DFT results

In the lab, Li2SnTeO6 (Pnn2) shows a volume of 10.89 Å³/atom (diffraction). According to hybrid DFT (HSE06), Li2SnTeO6 (space group Pnn2, #34) has a volume of 11 Å³/atom.

According to r2SCAN, harmonic, Li3VS4 (space group P-43m, #215) has a lowest optical phonon at Γ (negative if imaginary) by r2SCAN of 86 cm⁻¹, a highest phonon at Γ without the LO shift by r2SCAN of 528 cm⁻¹, a lowest phonon among the waves that double the cell (negative if imaginary) by r2SCAN of 28 cm⁻¹, a most imaginary phonon (negative, or 0 if there is none) by r2SCAN of 0 cm⁻¹, a top of the phonon spectrum by r2SCAN of 534 cm⁻¹ and a mean phonon frequency by r2SCAN of 269 cm⁻¹.

At the strained cells' levels (r2SCAN, without spin-orbit coupling) level, Bi2In4Se9 (space group P-3c1, #165) shows an electrons' deformation potential of 3.7 eV.

According to DFT (r2SCAN), BaSb2O(BO3)2 (space group Cmcm, #63) has a net magnetic moment of 0.0 μB/atom.

At the Boltzmann equation in r2SCAN, with Ti's mass set to 91.2 level, Ca2ZrTiGe2O10 (space group P-1, #2) (temperature: 300, mass of: Ti, mass: 91.2) shows a share of the lattice thermal conductivity that is tunnelling between modes at 300 K by the Boltzmann equation in r2SCAN, with one element's mass changed of 18.35 %, a share of the heat-carrying phonons' scattering that is by four-phonon collisions at 300 K by the Boltzmann equation in r2SCAN, with one element's mass changed of 11.7 %, a free path beyond which half of the heat is carried at 300 K by the Boltzmann equation in r2SCAN, with one element's mass changed of 11.7 nm, a lattice thermal conductivity along a at 300 K by the Boltzmann equation in r2SCAN, with one element's mass changed of 3.03 W/(m K), a lattice thermal conductivity along b at 300 K by the Boltzmann equation in r2SCAN, with one element's mass changed of 3.44 W/(m K) and a lattice thermal conductivity along c at 300 K by the Boltzmann equation in r2SCAN, with one element's mass changed of 3.10 W/(m K).

At the DFT (r2SCAN) level, the (310) surface of SrTa2O6 (space group Pbcn) shows a surface energy of 1.1 J/m2.

According to Boltzmann equation in r2SCAN+U, with Mn's mass set to 24.3, murdochite-type Mg6MnO8 (temperature: 300, mass of: Mn, mass: 24.3) (remark: without scattering by spins) has a mean lattice thermal conductivity at 300 K by the Boltzmann equation in r2SCAN+U, with one element's mass changed of 17.31 W/(m K), a lattice thermal conductivity in its best direction at 300 K by the Boltzmann equation in r2SCAN+U, with one element's mass changed of 17.31 W/(m K), a lattice thermal conductivity in its worst direction at 300 K by the Boltzmann equation in r2SCAN+U, with one element's mass changed of 17.31 W/(m K), a ratio of the best direction's lattice thermal conductivity to the worst's at 300 K by the Boltzmann equation in r2SCAN+U, with one element's mass changed of 1.00, a mean lattice thermal conductivity with one isotope of each element at 300 K by the Boltzmann equation in r2SCAN+U, with one element's mass changed of 18.04 W/(m K) and a lattice thermal conductivity along a at 300 K by the Boltzmann equation in r2SCAN+U, with one element's mass changed of 17.31 W/(m K).

According to Boltzmann equation in r2SCAN+rVV10, with Se's mass set to 32, Y2SnSe (space group I41/amd, #141) (temperature: 300, mass of: Se, mass: 32.0) (remark: without scattering by electrons; metallic, and in good metals electrons carry most of the heat; the lattice part leaves out scattering by electrons, so may be too high) has a mean lattice thermal conductivity at 300 K by the Boltzmann equation in r2SCAN, with one element's mass changed of 13.12 W/(m K), a lattice thermal conductivity in its best direction at 300 K by the Boltzmann equation in r2SCAN, with one element's mass changed of 14.98 W/(m K), a lattice thermal conductivity in its worst direction at 300 K by the Boltzmann equation in r2SCAN, with one element's mass changed of 9.41 W/(m K), a ratio of the best direction's lattice thermal conductivity to the worst's at 300 K by the Boltzmann equation in r2SCAN, with one element's mass changed of 1.59, a mean lattice thermal conductivity with one isotope of each element at 300 K by the Boltzmann equation in r2SCAN, with one element's mass changed of 13.47 W/(m K) and a lattice thermal conductivity along a at 300 K by the Boltzmann equation in r2SCAN, with one element's mass changed of 14.98 W/(m K).

At the DFT (r2SCAN) level, Mg2Zr2Ti (space group I4/mmm, #139) shows a volume of 22 Å³/atom.

At the DFT (r2SCAN) level, KAsTeO6 (space group Imma, #74) (spin-restricted) shows a formation energy of -1.4 eV/atom.

According to hybrid DFT (HSE06), HoBiO3 (space group R3c, #161) (remark: 4f levels left out) has a theoretical least direct gap of 4.51 eV and a theoretical band gap with spin-orbit coupling of 3.90 eV.

According to G0W0 with spin-orbit coupling, CsLuCdTe3 (space group Cmcm, #63) has a theoretical band gap of 2.6 eV.

At the DFT (r2SCAN) level, AgCuZnGeTe4 (space group I-4, #82) shows a volume of 29 Å³/atom.

At the DFT (r2SCAN) level, AgCuHgGeS4 (space group I-4, #82) shows a net magnetic moment of 0.0 μB/atom.

According to DFT (r2SCAN), TaMn (space group Pm-3m, #221) has a shear modulus of 129 GPa and a Young's modulus of 332 GPa.

According to the Bethe-Salpeter equation for an X-ray absorption spectrum (on r2SCAN's bands), Zn2InPN4 (space group I-4, #82) has a cross-section at the first peak of the N K edge by the Bethe-Salpeter equation of 1.82 Mb.